Computed values

Q: What does BLYP give for TaNbO5 [Pm] (at 5 GPa)?
A: The atomic volume is 14.1 Å³ per atom.

Task: estimate the hybrid DFT (HSE06) result for Cu8SnGe [P422].
Answer: atomic volume 14.5 Å³ per atom

Task: estimate the DFT-PBEsol result for LuGeNO$_2$ [Imma].
Answer: atomic volume 10.5 Å³ per atom

Task: estimate the DFT-PBEsol result for CeYAg$_4$In$_2$ [P4/mmm].
Answer: atomic volume 20.9 Å³ per atom

Task: estimate the hybrid DFT (HSE06) result for KBaSrO$_6$At [F-43m].
Answer: atomic volume 16.7 Å³ per atom

Q: What does DFT (r2SCAN) give for Sc$_3$AuGa$_3$Ge$_2$ [P-62m]?
A: The atomic volume is 18.0 Å³ per atom.

Q: What does OFR2 give for ReTiSe$_4$ [Cmmm]?
A: The atomic volume is 21.2 Å³ per atom.

Task: estimate the DFT-PBEsol result for Hf2CoRh [P4/mmm].
Answer: atomic volume 15.9 Å³ per atom

Task: estimate the PET-MAD-S 1.6 (machine-learned potential) result for M'-LuTaO$_4$ (+2% equibiaxial strain in (100)).
Answer: atomic volume 12.1 Å³ per atom
As measured, unstrained LuTaO4 (P2/c) has a volume of 11.92 Å³/atom (diffraction).

Task: estimate the r2SCAN+rVV10 result for La$_4$PbAsTe$_2$ [P2/m].
Answer: atomic volume 33.4 Å³ per atom

Task: estimate the DFT-PBEsol result for VHg [Pm-3m] (remark: not the ground state).
Answer: atomic volume 17.2 Å³ per atom

Q: What does DFT-PBEsol give for rhombohedral perovskite LaNiO$_3$?
A: The atomic volume is 10.9 Å³ per atom.
When LaNiO3 (R-3c) is measured, the volume is 11.25 Å³/atom (diffraction).

Task: estimate the r2SCAN+D3(BJ) result for C10H20MgO12 [P-1] (at 0.5 GPa).
Answer: atomic volume 8.1 Å³ per atom
In experiments on C10H20MgO12 (P-1) at ambient pressure, the volume is 8.84 Å³/atom (296 K, diffraction).

Q: What does DFT-PBEsol give for Mn$_6$Te$_5$S [R3] (uniaxial strain ε = +1.6% along [11-20])?
A: The atomic volume is 20.5 Å³ per atom.

Q: What does DFT (r2SCAN) give for SrAu$_2$O$_2$ [I4$_1$/amd]?
A: The atomic volume is 17.6 Å³ per atom.

Q: What does DFT (r2SCAN) give for InGa$_3$As$_2$P$_2$ [Pmm2]?
A: The atomic volume is 22.7 Å³ per atom.

Q: What does DFT-PBEsol give for GaNi3 [R-3m]?
A: The atomic volume is 11.0 Å³ per atom.

Task: estimate the PET-OMat-S (machine-learned potential) result for Ta2RuGe2 [P4/mbm].
Answer: atomic volume 16.2 Å³ per atom

Task: estimate the DFT-PBEsol result for Mg$_2$Au$_2$Ga [Immm].
Answer: atomic volume 18.6 Å³ per atom

Q: What does DFT (r2SCAN) give for Nb$_8$Sn$_3$AuC$_4$ [Imm2]?
A: The atomic volume is 15.7 Å³ per atom.

Task: estimate the HSEsol result for Y$_2$PdAg [Fm-3m].
Answer: atomic volume 21.9 Å³ per atom

Q: What does r2SCAN+rVV10 give for PdPbCl$_6$ [R-3m]?
A: The atomic volume is 25.5 Å³ per atom.

Q: What does TM give for CdZn [Pm-3m]?
A: The atomic volume is 17.4 Å³ per atom.

Q: What does r2SCAN+D3(BJ) give for C$_6$H$_{12}$N$_2$PdS$_4$ [P-1] (-3% equibiaxial strain in (100))?
A: The atomic volume is 10.8 Å³ per atom.

Task: estimate the PET-MAD-S 1.6 (machine-learned potential) result for Lu$_3$Sc$_3$Al$_2$N [Fmm2].
Answer: atomic volume 20.7 Å³ per atom

Q: What does DFT-PBEsol give for Al$_2$GaP$_2$As [I4mm]?
A: The atomic volume is 16.9 Å³ per atom.

Task: estimate the DFT-PBEsol result for La$_3$CuTiSe$_7$ [P6$_3$].
Answer: atomic volume 24.8 Å³ per atom

Q: What does DFT-PBEsol give for Cu$_2$In$_2$S$_3$Te [C2] (under 4 GPa)?
A: The atomic volume is 21.6 Å³ per atom.

Task: estimate the SevenNet-0 (machine-learned potential) result for CaUSi$_4$ [I-4m2].
Answer: atomic volume 19.2 Å³ per atom

Task: estimate the rVV10 result for CdGeTe [P3m1].
Answer: atomic volume 28.3 Å³ per atom

Q: What does DFT-PBEsol give for Fe$_2$ZnSi [P4/mmm] (uniaxial strain ε = +4.5% along [001])?
A: The atomic volume is 11.1 Å³ per atom.

Task: estimate the PET-MAD-S 1.6 (machine-learned potential) result for Sr$_2$ZnPBi [Cmc2$_1$] (under 4 GPa).
Answer: atomic volume 26.6 Å³ per atom